First-principles data

At the DFT-PBEsol level, the Ta-V-Ga compound TaVGa (space group Imma, orthorhombic) (remark: without LO-TO splitting) shows a highest zone-center phonon of 408 cm-1. At the TM level, RbK₂NaI₄ (rubidium potassium sodium iodide) (space group P2/m, monoclinic) shows a formation energy of -1.62 eV/atom. According to SCAN, MgHfN₂ (magnesium hafnium nitride) (space group R3̄m, rhombohedral) has a calculated band gap of 1.56 eV. According to DFT-HSE06, Ba₂V₂Se₂OF₂ (space group I4/mmm, tetragonal) ([100] axis strained uniaxially by -1.5%) (remark: not the ground state) has a largest spin moment on one atom of 2.386 μB, an energy relative to the unstrained cell of 1.727 meV/atom and a uniaxial stress, positive in tension of -1.924 GPa. According to DFT-HSE06, RbNa₂H₃ (rubidium sodium hydride) (space group Immm, orthorhombic) ([001] axis strained uniaxially by +0.75%) has a calculated band gap of 4.05 eV. According to DFT (LDA), the Y-Pt-Cu compound Y₂Pt₃Cu (space group R3̄m, rhombohedral) has a formation energy of -0.99 eV/atom. At the DFT-HSE06 level, PtNi2Ga3 (space group P4/mmm) shows a density of states within about 0.2 eV of the Fermi level of 0.307 states/eV per atom. At the DFT-HSE06 level, BaSrCoPdN (space group Imma, orthorhombic) shows a volume of 21.5 Å³/atom. According to DFT (LDA), ZrNiCuAl (space group F-43m) has a lowest optical phonon at the zone centre (negative if imaginary) of 123.4 cm⁻¹. At the PET-OMat-S+D3(BJ) (machine-learned potential) level, Sn₂Cd₂ZnTe₅ (tin cadmium zinc telluride) (space group R3m, rhombohedral) shows a volume of 36.7 Å³/atom. At the DFT-PBEsol level, CdMg₂STe₂ (space group C222, orthorhombic) shows a formation energy of -0.75 eV/atom. According to DFT-PBEsol, Rb₃K₃Hg₃Te₂Se (space group Imm2, orthorhombic) has a highest zone-centre vibration of the computed cell of 114.8 cm⁻¹ and an energy of mixing from RbKHgTe and RbKHgSe in the F-43m structure of -2.367 meV/atom. According to DFT-PBEsol, Mg₂ZnTe₃ (magnesium zinc telluride) (space group Cmc2₁, orthorhombic) has a highest zone-centre vibration of the computed cell of 254.0 cm⁻¹ and an energy of mixing from ZnTe and MgTe in the P63mc structure of 9.785 meV/atom. At the DFT-r2SCAN level, the Ru-Al compound RuAl₇ (space group P2/m, monoclinic) shows a density of 3.962 g/cm³, a mean distance to the nearest neighbour of 2.669 Å, a lattice constant a of 4.706 Å, a lattice constant b of 2.910 Å, a lattice constant c of 8.996 Å and a β of the conventional cell of 99.51 °. At the DFT (LDA) level, 1T-TaS₂ (space group P3̄m1, trigonal) (remark: without LO-TO splitting) shows a highest zone-center phonon of 380 cm-1. As measured, TaS2 (2H, P63/mmc) has a highest zone-centre phonon of 400 cm⁻¹ (Raman spectroscopy). According to SevenNet-0 (machine-learned potential), Sc₆Zn₂CO (space group Fm3̄m, cubic) has a bulk modulus of 96 GPa.